Computed values

WC predicts that Na2Te [Fm-3m, #225] (under biaxial strain of -2.4% in the (001) plane, other dimensions fixed) has a mean electron mass of 0.22 electron masses.
r2SCAN predicts that NaCsS [P4/nmm, #129] (P = 1.5 GPa) has a mean electron mass of 0.61 electron masses.
SCC-DFTB (tight binding) predicts that hexagonal diamond Si (P = 2 GPa) has a mean electron mass of 0.12 electron masses. When Si (Fd-3m) at ambient pressure is measured, the electron mass is 0.26 mₑ (a conductivity mass).
PBE predicts that ordered Sc0.5In0.5N [R-3m, #166] has a mean electron mass of 0.43 electron masses.
r2SCAN gives PbFCl-type CaFCl (biaxially strained by +3% in the (001) plane) a mean electron mass of 0.66 electron masses.
PBEsol gives zinc-blende BP [F-43m, #216] a mean electron mass of 0.31 electron masses. Experimentally, it has an electron mass of 0.67 m_e (zincblende, 300 K).
LDA gives rock-salt CaS [Fm-3m] a mean electron mass of 0.38 electron masses.
PBEsol predicts that GaYN2 [P-4m2, #115] (biaxially strained by -3% in the (001) plane) has a mean electron mass of 0.23 electron masses.
PBEsol gives GaAl2AsSb2 [I-4m2] a mean electron mass of 0.05 electron masses.
revPBE gives wurtzite CdSe [P63mc, #186] a mean electron mass of 0.07 electron masses. Measurements on it find an electron mass of 0.13 m_e (at Γ).
vdW-DF-cx predicts that Al2MgGeN4 [I-4, #82] has a mean electron mass of 0.26 electron masses.
PBE predicts that antifluorite K2S has a mean electron mass of 0.36 electron masses.
PBEsol gives ilmenite-type MgGeO3 (P = 12 GPa) a mean electron mass of 0.36 electron masses.
LDA gives ordered In0.5Al0.5N [Pmc21, #26] a mean electron mass of 0.18 electron masses.
r2SCAN gives GaCuS2 [R-3m, #166] a mean electron mass of 0.31 electron masses. As measured, GaCuS2 (I-42d) has an electron mass of 0.13 m_e (phase-shift-difference).
LDA gives CsCl-type CsI [Pm-3m, #221] a mean electron mass of 0.47 electron masses. When it is measured, the electron mass is 0.42 m_e (CsCl type, band mass, not polaron mass).
GLLB-SC gives MgZnF4 [I41md] a mean electron mass of 0.59 electron masses.
PBE predicts that CdCaC2O6 [R-3, #148] has a mean electron mass of 0.85 electron masses.
r2SCAN gives zinc-blende ZnS [F-43m] a mean electron mass of 0.20 electron masses. When it is measured, the electron mass is 0.34 m_e (zincblende, average mass at zone centre).
r2SCAN gives ZrSiC2 [R3m] a mean electron mass of 0.50 electron masses.
PBEsol gives Ga2AlP2N [I-4m2] a mean electron mass of 0.15 electron masses.
r2SCAN predicts that SnCs2Br2Cl4 [I4/mmm, #139] has a mean electron mass of 0.53 electron masses.
PBE gives PbHCl [P4/nmm, #129] (remark: doubtful) a mean electron mass of 0.26 electron masses.
GFN1-xTB (tight binding) gives cubic diamond (C) (+1.6% [001] uniaxial strain) a mean electron mass of 0.38 electron masses. When unstrained C (diamond, Fd-3m) is measured, the electron mass is 0.386 m_e (single crystal, conductivity, time-resolved cyclotron resonance).